vdW-DF2 run on zincblende gallium(III) antimonide in F-43m, No. 216, +4.5% biaxial strain in (001), no Poisson relaxation finished: lowest zone-centre optic mode frequency (negative when imaginary) = 159.4 1/cm
PBEsol run on MgAg6 in I4/mmm, +1% uniaxial strain along [100] finished: volume = 17 A^3/atom
LDA run on HgCr2S4 in Fd-3m, -3% uniaxial strain along [001] finished: calculated Eg = 0.0 eV; vs measured: unstrained HgCr2S4 (spinel, Fd-3m): optical gap 1.4 eV (298 K)
PBEsol run on NaVS2 in R3m finished: electronic density of states near the Fermi level (within about 0.2 eV) = 1.047 states/eV per atom, avg. Fermi velocity vF = 0.839 10⁵ m/s, spin polarisation near the Fermi level = 98.76 %, highest spin moment of any atom = 1.802 μ_B
PBEsol run on ordered LiTa0.5Nb0.5O3 in R-3, No. 148, under an applied pressure of 4 GPa finished: lattice constant a = 5.116 Å, length of lattice vector c = 13.64 Å, ρ = 6.183 g/cm3, mean NN distance = 1.957 Å, shortest Ta nearest-neighbour distance = 1.975 Å, d_max from Ta to its first coordination shell = 1.975 Å
MACE-MPA-0 (machine-learned potential) run on Co2Pt2PdNi in C2/m, -1% biaxial strain in the (001) plane finished: total energy per atom referenced to zero strain = 2.978 meV/atom, average in-plane stress (tensile positive) = -3.630 GPa
PBE+D3(BJ) run on W3TaSe6Te2 in Pm, No. 6 (remark: doubtful) finished: electronic density of states near the Fermi level (within about 0.4 eV) = 0.278 states/eV per atom
PET-MAD-S 1.6 (machine-learned potential) run on WZrK2S6 in P4/mmm, No. 123 finished: elastic modulus C44 = 28.20 GPa
PBE run on SnSe (tin(II) selenide), nanosheet finished: VBM depth below vacuum = 4.6 eV
PET-OMat-S (machine-learned potential) run on TlBiS2 (thallium bismuth disulfide) in R-3m, No. 166, -3.6% uniaxial deformation along [11-20] finished: volume = 27 A^3/atom; vs measured: unstrained TlBiS2 (R-3m): volume 26.59 Å³/atom (295 K, diffraction)
LDA run on Ti2SnPb3O9 in Cm, No. 8 (remark: without LO-TO splitting) finished: maximum zone-center phonon frequency (no LO-TO splitting) = 801 1/cm
r2SCAN run on ordered Cd0.2Hg0.8S in R3m, No. 160 (remark: doubtful: it includes the strain energy of another functional's geometry) finished: formation energy = -0.3 eV/atom